{"formula": "monoclinic Ta₂NbVO₁₀", "sg": "Pm, No. 6", "xc": "HSEsol", "calculated smallest direct gap [eV]": 3.021}
{"formula": "orthorhombic ordered Zn₀.₅Cd₀.₅Se₀.₇₅Te₀.₂₅", "sg": "Pmm2, No. 25", "xc": "HSE06@PBE", "calculated smallest direct gap [eV]": 1.135}
{"formula": "cubic ordered Al₀.₂₅Ga₀.₇₅P", "sg": "P-43m, No. 215", "xc": "HSE06@PBE", "calculated smallest direct gap [eV]": 2.299}
{"formula": "cubic ordered Mg₀.₇₅Zn₀.₂₅O", "sg": "Pm-3m, No. 221", "xc": "revPBE+U", "calculated smallest direct gap [eV]": 3.399}
{"formula": "tetragonal BAlN₂", "sg": "P-4m2, No. 115", "xc": "PBE", "calculated smallest direct gap [eV]": 3.080}
{"formula": "trigonal BaInAs", "sg": "P3m1, No. 156", "case": "same cell size and shape as SrInAs", "xc": "HSE06@PBE", "calculated smallest direct gap [eV]": 0.853}
{"formula": "hexagonal cadmium selenide", "sg": "P6₃mc, No. 186", "case": "same cell size and shape as CdS", "xc": "HSE06@PBE", "calculated smallest direct gap [eV]": 1.800, "measured": "unstrained CdSe (P63mc): band gap = 1.74 eV (300 K)"}
{"formula": "ordered W₀.₅Mo₀.₅Se₂", "case": "isolated sheet, biaxial in-plane strain ε = +3%", "xc": "GLLB-SC", "calculated smallest direct gap [eV]": 1.782}
{"formula": "trigonal ordered GaP₀.₅As₀.₅", "sg": "P3m1, No. 156", "xc": "HSEsol", "calculated smallest direct gap [eV]": 1.526, "measured": "GaP0.5As0.5 (alloy, F-43m): smallest direct gap = 2.04 eV (polycrystal, 1e+17 carriers per cm³, 300 K, electroreflectance)"}
{"formula": "tetragonal Ba₂ZrSnO₆", "sg": "P4/mmm, No. 123", "case": "same cell size and shape as Pb₂ZrSnO₆", "xc": "r²SCAN", "calculated smallest direct gap [eV]": 3.696, "measured": "unstrained BaZr0.5Sn0.5O3 (alloy, Pm-3m): band gap = 4.2 eV (UV-vis diffuse reflectance at room temperature)"}
{"formula": "rhombohedral BiAlO₃", "sg": "R3m, No. 160", "case": "external pressure of 7.5 GPa", "xc": "HSE06@PBE", "calculated smallest direct gap [eV]": 3.815}
{"formula": "orthorhombic Ga₅AlP₃As₃", "sg": "Pmm2, No. 25", "case": "-1% uniaxial deformation along [001]", "xc": "HSE06@PBE", "calculated smallest direct gap [eV]": 1.979}
{"formula": "rhombohedral Li₁₆Sb₂N₈O", "sg": "R-3, No. 148", "case": "external pressure of 6 GPa", "xc": "PBE", "calculated smallest direct gap [eV]": 2.676}
{"formula": "monoclinic ordered Hf₀.₇₅Zr₀.₂₅S₂", "sg": "C2/m, No. 12", "case": "biaxial ε_∥ = +3%, (100) plane", "xc": "PBE+D3(BJ)", "calculated smallest direct gap [eV]": 0.925}
{"formula": "orthorhombic lead(II) selenide", "sg": "Cmcm, No. 63", "case": "external pressure of 3 GPa", "xc": "HSE06@PBE", "remark": "doubtful: the k-points may have missed a band edge, or a crossing of bands", "calculated smallest direct gap [eV]": 1.070, "measured": "PbSe (rocksalt, Fm-3m) at ambient pressure: smallest direct gap = 0.29 eV (300 K, direct)"}
{"formula": "monoclinic YScSi₂O₇", "sg": "C2, No. 5", "case": "biaxial ε_∥ = +2%, (010) plane", "xc": "GW (G0W0@PBEsol)", "calculated smallest direct gap [eV]": 7.271}
{"formula": "galena (PbS)", "sg": "Fm-3m", "case": "at 6 GPa", "xc": "r²SCAN", "calculated smallest direct gap [eV]": 0.345, "measured": "PbS (rocksalt, Fm-3m) at ambient pressure: smallest direct gap = 0.41 eV (300 K, direct)"}
{"formula": "cubic sodium niobium oxide", "sg": "Pm-3m, No. 221", "xc": "HSE06@PBE", "calculated smallest direct gap [eV]": 4.306, "measured": "NaNbO3 (Pbcm): smallest direct gap = 4.45 eV (295 K, spectroscopic ellipsometry)"}
{"formula": "monoclinic Ga₂AlBN₄", "sg": "Cm, No. 8", "xc": "PBE", "calculated smallest direct gap [eV]": 2.916}
{"formula": "trigonal ordered ZnS₀.₂₅Se₀.₂₅Te₀.₅", "sg": "P3m1, No. 156", "xc": "HSE06@PBE", "calculated smallest direct gap [eV]": 1.293}
{"formula": "rhombohedral lithium bismuthate", "sg": "R-3c, No. 167", "xc": "HSE06@PBE", "calculated smallest direct gap [eV]": 1.750, "measured": "LiBiO3 (Pccn): optical gap = 1.7 eV (diffuse reflectance)"}
{"formula": "monoclinic Cd₃In₂GeO₈", "sg": "Cm, No. 8", "case": "biaxial ε_∥ = +2.25%, (001) plane", "xc": "PW91", "remark": "doubtful: the gap is so narrow that the bands may be crossed or inverted", "calculated smallest direct gap [eV]": 0.333}
{"formula": "monoclinic zinc metasilicate", "sg": "Cm, No. 8", "xc": "HSE06@PBE", "calculated smallest direct gap [eV]": 3.002}
{"formula": "SnGe3TeSe3", "sg": "Pm", "case": "+2.4% biaxial strain in the (001) plane", "xc": "HSE06@PBE", "calculated smallest direct gap [eV]": 1.226}
{"formula": "Pb2HfTiO6", "sg": "P4/mmm", "case": "at 20 GPa", "xc": "PBE0", "calculated smallest direct gap [eV]": 3.449}
{"formula": "cubic cadmium(II) fluoride", "xc": "HSE06", "calculated smallest direct gap [eV]": 5.340, "measured": "smallest direct gap = 8.4 eV"}
{"formula": "trigonal ordered Na₀.₇₅Li₀.₂₅S", "sg": "P3m1, No. 156", "case": "biaxial ε_∥ = -1%, (0001) plane", "xc": "PBEsol+D3(BJ)", "calculated smallest direct gap [eV]": 1.073}
{"formula": "monoclinic GeSi₂N₄", "sg": "Pm, No. 6", "case": "biaxial ε_∥ = -0.75%, (010) plane", "xc": "HSE06@PBE", "calculated smallest direct gap [eV]": 5.221}
{"formula": "GaAs", "sg": "R-3m", "xc": "HSE06@PBE", "calculated smallest direct gap [eV]": 1.210, "measured": "GaAs (F-43m): band gap = 1.42 eV (300 K, bulk)"}
{"formula": "Cs2Y2S3O", "sg": "Pm", "xc": "PBE0@PBE", "calculated smallest direct gap [eV]": 3.761}
{"formula": "orthorhombic Si₂GeO₆", "sg": "C222, No. 21", "xc": "PBE", "calculated smallest direct gap [eV]": 4.483}
{"formula": "trigonal Pb₂ZnS₃", "sg": "P-3m1, No. 164", "xc": "HSE06", "calculated smallest direct gap [eV]": 1.049}